Crystal & Space group & System & observed & Theory & Remark & Result \\
\hline
Na3AlCSe & #46 & +1% equibiaxial strain in (001) & - & MACE-MPA-0 (machine-learned potential) & - & strain energy E$_{s}$ 0.666 meV atom⁻¹; mean in-plane normal stress in the tension-positive convention 0.496 GPa \\
ordered Na$_{0.5}$Li$_{0.5}$CuSe & Immm & (001)-plane biaxial strain: -1% & - & PBEsol & - & calculated minimum vertical band gap 0.763 eV \\
Mg6CdZnSe8 & Cmmm & - & - & LDA & - & heat of formation -1.1 eV/atom \\
ordered Cd$_{0.5}$Zn$_{0.5}$Sn$_{2}$O$_{5}$ & Amm2 & (010)-plane biaxial strain: +1% & - & HSE06@PBE & - & calculated minimum vertical band gap 2.556 eV \\
AuGaSe$_{2}$ & P3m1 & P = 3 GPa & - & r2SCAN & doubtful & avg. Fermi velocity v$_{F}$ 3.193 10⁵ m/s \\
ordered PbZr$_{0.5}$Ti$_{0.5}$S$_{3}$ & Amm2 & - & - & PET-OMat-S (machine-learned potential) & - & lowest Γ-point phonon frequency excluding acoustic modes (imaginary reported as negative) -32.20 1/cm \\
stishovite (silica) & - & P = 8 GPa & SiO2 (stishovite (rutile structure), P42/mnm) at ambient pressure: C13 = 203 GPa (298 K), C44 = 252 GPa (298 K); SiO2 (stishovite, P42/mnm) at ambient pressure: C33 = 775 GPa (Brillouin scattering) & PBE+D3(BJ) & - & C13 200.2 GPa; C33 752.7 GPa; C44 256.0 GPa \\
AlB$_{3}$N$_{2}$P$_{2}$ & P3m1 & (0001) plane strained biaxially by +2.4%, remaining dimensions unchanged & - & GFN1-xTB (tight binding) & - & calculated band gap 0.0 eV \\
ordered Hf$_{0.5}$Ti$_{0.5}$O$_{2}$ & P-4m2 & - & HfTiO4 (orthorhombic alpha-PbO2 type, disordered, Pbcn): formation enthalpy = -2034 kJ/mol (powder, 298 K, oxide-melt solution calorimetry with tabulated oxide enthalpies) & PBE & - & heat of formation -3.1 eV/atom \\
Hf$_{2}$ZrC$_{2}$N & P3m1 & (0001) plane strained biaxially by +2.4%, remaining dimensions unchanged & - & SCAN & - & DOS within ~0.2 eV of E$_{F}$ 0.166 states/eV per atom \\
Ta2NbMoP4 & P3m1 & +4.5% biaxial strain in the (0001) plane & - & r2SCAN & - & a 3.452 angstrom; cell parameter along the c axis 12.72 angstrom; density ρ 8.538 g/cm³; average nearest-neighbor distance 2.542 angstrom; distance from molybdenum to the closest atom in its first coordination shell 2.509 angstrom; first-shell Mo bond distance (max.) 2.509 angstrom \\
GaSc3O6 & R3 & - & - & LDA & - & volume per atom 11 Å³ per atom \\
Ga$_{3}$Al$_{3}$As$_{5}$Sb & P3m1 & - & - & PBEsol & - & lowest Γ-point phonon frequency excluding acoustic modes (imaginary reported as negative) 36.35 1/cm \\
Ba$_{2}$ScTaO$_{6}$ & Pmm2 & (010)-plane biaxial strain: -2% & - & PBEsol & - & volume per atom 13 Å³ per atom \\
HfZrO4 & P-4m2 & -1.5% biaxial strain in the (100) plane & - & PBEsol & - & lowest Γ-point phonon frequency excluding acoustic modes (imaginary reported as negative) 80.38 1/cm; average high-frequency dielectric constant 5.422; polarization-averaged long-wavelength refractive index 2.329 \\
ordered In$_{0.25}$Al$_{0.75}$P$_{0.5}$As$_{0.5}$ & Pmm2 & +0.8% [100] uniaxial strain & - & HSE06@PBE & - & calculated minimum vertical band gap 2.065 eV \\
SnSeTe & - & 2D sheet & - & r2SCAN & - & IP 5.6 eV \\
PtCoO2 & R-3m & -4.5% uniaxial strain along [11-20] & - & r2SCAN & - & volume per atom 10 Å³ per atom \\
rutile-type zinc fluoride & - & - & refractive index = 1.497 (rutile, single crystal) & AM05 & - & average high-frequency dielectric constant 2.540; polarization-averaged long-wavelength refractive index 1.594; n$_{e}$ − n$_{o}$ 0.033 \\
ordered Mg$_{0.25}$Zn$_{0.75}$O & Cc & (001)-plane biaxial strain: -1% & - & GLLB-SC & - & average electron effective mass 0.30 m_e \\
normal spinel manganese gallate & - & -1.5% [110] uniaxial strain & MnGa2O4 (spinel, Fd-3m): ordered moment = 3.6 μB (for Mn, Mn2+ on tetrahedral A sites, neutron diffraction) & PBEsol & - & maximum local spin moment 4.331 μ_B; strain energy E$_{s}$ 1.460 meV atom⁻¹; longitudinal stress in uniaxial tension (+) or compression (−) -2.735 GPa \\
Ba$_{2}$TiSnO$_{6}$ & P4/mmm & +1.5% [110] uniaxial strain & - & HSE06 & - & calculated minimum vertical band gap 3.339 eV \\
hexagonal lanthanum oxide & P-3m1 & (10-10)-plane biaxial strain: +1.5% & unstrained La2O3 (P-3m1): band gap = 5.7 eV & HSE06@PBE & - & calculated band gap 5.7 eV \\
InNa$_{3}$O$_{2}$ & Pmmm & - & - & MACE-MPA-0 (machine-learned potential) & - & volume per atom 18 Å³ per atom \\
Mo3ReS8 & #44 & -0.5% equibiaxial strain in (010) & - & PBE+D3(BJ) & - & a 3.118 angstrom; b-axis lattice constant 24.15 angstrom; cell parameter along the c axis 5.425 angstrom; density ρ 5.939 g/cm³; average nearest-neighbor distance 2.390 angstrom; distance from rhenium to the closest atom in its first coordination shell 2.371 angstrom \\
Pt7NiGe4Si4 & Pm & +0.5% biaxial strain in the (001) plane & - & PBE & - & first-shell Ge bond distance (max.) 2.995 angstrom; out-of-plane strain normal to (001) -0.532 % \\
LaMn$_{3}$Si$_{2}$ & P6/mmm & FM ordering & - & WC & - & DOS within ~0.4 eV of E$_{F}$ 0.903 states/eV per atom; DOS spin polarization near E$_{F}$ -30.04 %; maximum local spin moment 1.856 μ_B \\
indium monosulfide (InS) & Fm-3m & keeping the InSe lattice & - & PBEsol & - & average nearest-neighbor distance 2.902 angstrom; average distance from the S site to its 6 nearest neighbors 2.902 angstrom \\
Hf2Ti3N5 & C2/m & +1.5% uniaxial strain along [001] & - & PET-OMat-S (machine-learned potential) & - & strain energy E$_{s}$ 2.348 meV atom⁻¹; longitudinal stress in uniaxial tension (+) or compression (−) 4.728 GPa \\
ordered As$_{2}$Se$_{1.5}$S$_{1.5}$ & - & 2D sheet, uniaxial Δa/a$_{0}$ = +1%, with a the shortest lattice vector & - & PBE0@PBE & - & calculated band gap 3.2 eV \\
InSbTe$_{2}$Se & - & 2D sheet, keeping the BiSbTe$_{2}$Se lattice & - & PBEsol & doubtful & IP 5.5 eV \\
NbMo & R-3m & - & - & PBEsol & - & DOS within ~0.2 eV of E$_{F}$ 0.886 states/eV per atom \\